DFT results

DFT-r2SCAN gives Ti10Ga6N in P-31m a saturation magnetization of 0.16 T and a spin polarisation P(E_F) of 2 %.

r2SCAN+rVV10 predicts that ULaCs2S4 in P2/m has a saturation magnetization of 0.14 T and a spin polarisation P(E_F) of 97 %.

DFT-r2SCAN gives GaNi3 in I4/mmm a saturation magnetization of 0.20 T and a spin polarisation P(E_F) of -72 %. Experiment gives GaNi3 (Pm-3m) a saturation moment per atom of 0.029 μB (doped with 0.1 at.% Fe; printed per Fe atom, magnetization).

DFT-r2SCAN gives Al2Pd5Ce in I4/mmm a saturation magnetization of 0.074 T and a spin polarisation P(E_F) of 54 %. In the lab, Al2Pd5Ce (I4/mmm) shows a saturation moment per atom of 0.25 μB (tetragonal ZrNi2Al5-type, single crystal, in a saturating field, 0.3 K, capacitive Faraday magnetometry).

DFT-r2SCAN predicts that TaCoP in Pnma has a saturation magnetization of 0.23 T and a spin polarisation P(E_F) of 13 %.

DFT-r2SCAN predicts that HfAg2RbF8 in C2/m has a saturation magnetization of 0.053 T.

DFT-r2SCAN predicts that Ru4EuB4 in I4_1/acd has a saturation magnetization of 0.63 T and a spin polarisation P(E_F) of 41 %.

DFT-r2SCAN gives Ir2MnV in P4/mmm a saturation magnetization of 0.40 T and a spin polarisation P(E_F) of -45 %.